Computed values

formula  space group  case  measured  theory  remark  result
orthorhombic Zr$_{2}$TiVSi$_{4}$  Pmm2  at 9 GPa  -  PBEsol  -  V/N 14.9 Å³ per atom
monoclinic ordered AlP$_{0.375}$As$_{0.625}$  Pm  uniaxial strain ε = -1.2% along [001]  -  PBEsol  -  electron band mass 0.31 mₑ
trigonal Zn$_{5}$HgSe$_{2}$Te$_{4}$  P3m1  -  -  PBEsol  -  heat of formation -0.39 eV atom⁻¹
cubic Sc$_{2}$Ti$_{2}$O$_{7}$  Fd$\bar{3}$m  using the Yb$_{2}$Ti$_{2}$O$_{7}$ cell parameters  -  PBEsol  doubtful  directional harmonic mean hole mass ⟨1/m$_{h}$*⟩⁻¹ 1.072 mₑ
SnGeSi2O8  P3  at 6 GPa  -  r2SCAN  -  electron band mass 0.54 mₑ
tetragonal Fe$_{5}$B$_{2}$Si  I4/mcm  -2.4% equibiaxial strain in (001)  unstrained Fe5B2Si (tetragonal Cr5B3-type, I4/mcm): saturation moment per atom = 1.169 μB (powder, 10 K, M(H) magnetisation)  LDA  -  net magnetic moment μ 0.99 μB/atom
trigonal W$_{2}$NbCrN$_{4}$  P3m1  +2% equibiaxial strain in (0001)  -  r2SCAN  -  ε$_{zz}$ (z normal to the (0001) plane) -1.010 %
orthorhombic AlB$_{7}$As$_{8}$  Imm2  -  -  PBE+D3(BJ)  -  electron band mass 0.20 mₑ
cubic ScGd  Pm$\bar{3}$m  -  -  SevenNet-0 (machine-learned potential)  not the ground state  V/N 28.5 Å³ per atom
Ru2CrAg2  I4/mmm  at 7.5 GPa  -  r2SCAN  -  mean density of states in a window of roughly ±0.2 eV centred on E$_{F}$ 0.935 states/eV per atom
hexagonal gallium phosphide (GaP)  P6$_{3}$/mmc  -  GaP (zinc blende, F-43m): highest zone-centre phonon = 367 cm⁻¹ (Raman spectroscopy)  r2SCAN+rVV10  without LO-TO splitting  highest phonon wavenumber at q = 0 (without LO–TO splitting) 457 cm⁻¹
cubic V$_{3}$Pt  Pm$\bar{3}$n  using the Ti$_{3}$Pt cell parameters  -  PBEsol  -  net magnetic moment μ 0.00 μB/atom